PBEsol run on KAg₃Se₂ in C2/m (remark: doubtful) finished: D(E) averaged from about 0.4 eV below to about 0.4 eV above EF = 0.055 states/eV per atom
PBEsol run on Ti₅Mo₂C₃N₄ in Imm2 finished: longest C bond length in the first coordination shell = 2.194 Å
PBEsol run on Sr₂Tl₂NP in Pmmm, external pressure of 1 GPa finished: volume per atom = 26.5 Å³ per atom
SevenNet-0 (machine-learned potential) run on SnGe₂Si₃N₈ in Pm finished: ΔHf = -0.52 eV per atom
PW91 run on Ga₃PAs₂ in I-4m2, keeping the Al₃PAs₂ lattice finished: calculated band gap Eg = 0.64 eV
GW (G₀W₀@PBEsol) run on InGa₃N₄ in P3m1 finished: calculated band gap Eg = 1.27 eV; vs experiment: InGa3N4 (alloy, P63mc): band gap 2.55 eV (film, 105 nm, 295 K, optical transmission)
SevenNet-l3i5 (machine-learned potential) run on AlVSi₂S₂ in P4mm finished: volume per atom = 14.6 Å³ per atom
PBE0@PBE run on SnGeC14 in P-4m2, at 8 GPa finished: calculated smallest direct gap = 3.538 eV
revTPSS run on In₂GaAlSb₄ in P-4m2 finished: calculated band gap Eg = 0.00 eV
rev-vdW-DF2 run on InGaO2 in P4mm finished: ΔHf = -1.15 eV per atom
PBEsol+U run on BaCaHf2O6 in Fm-3m finished: me* = 0.48 m0
PBE run on HfVMn in Imma, uniaxial [001] strain of -2% finished: D(E) averaged from about 0.2 eV below to about 0.2 eV above EF = 0.700 states/eV per atom, total energy per atom referenced to zero strain = 3.030 meV per atom, σ (uniaxial, tension positive) = -3.110 GPa
r2SCAN run on M'-LuTaO₄, uniaxial [010] strain of +0.5% finished: volume per atom = 12.0 Å³ per atom; vs experiment: unstrained LuTaO4 (P2/c): volume 11.92 Å³/atom (diffraction)
r2SCAN run on ScIn₂YN₄ in P3m1, (11-20) in-plane biaxial strain of -3% finished: calculated band gap Eg = 1.08 eV
HSEsol run on Ba₂ZrPbO₆ in Fm-3m finished: calculated smallest direct gap = 3.933 eV
PBEsol run on W₂MoSi₆ in C222 finished: longest W bond length in the first coordination shell = 2.664 Å
HSE06@PBE run on Pb₃Cd₂Se₅ in C2/m, biaxially strained by +2% in the (001) plane, cell otherwise fixed finished: calculated smallest direct gap = 1.710 eV
GW (G₀W₀@PBEsol) run on B₆N₅P in R3, (0001) in-plane biaxial strain of -2.4% finished: calculated smallest direct gap = 4.859 eV
PBEsol run on Fe₂Co₃Pt₃ in Pmmm finished: net magnetization = 1.52 μ_B/atom
PBEsol run on MgZn5S6 in P3m1 finished: calculated band gap Eg = 2.21 eV
MACE-MPA-0 (machine-learned potential) run on Cd2SnO4 in Fd-3m finished: GH = 33.86 GPa, VRH-averaged elastic modulus E = 92.38 GPa, energy difference ΔE with respect to the Pbam phase = 105.1 meV per atom, νH = 0.364, polycrystalline longitudinal sound velocity = 4.859 km s⁻¹, aggregate shear-wave velocity VS = 2.246 km s⁻¹
PBE run on Ti₂AgN₂ in P4mm, external pressure of 10 GPa finished: D(E) averaged from about 0.2 eV below to about 0.2 eV above EF = 0.437 states/eV per atom
PBE run on MnSnSe3 in R3, spins alternating (0001) planes finished: density = 5.509 g/cm³, ⟨dNN⟩ = 2.578 Å
PET-MAD-S 1.6+D3(BJ) (machine-learned potential) run on In₂AlP₂As in Cm, uniaxial [010] strain of -1% finished: volume per atom = 24.2 Å³ per atom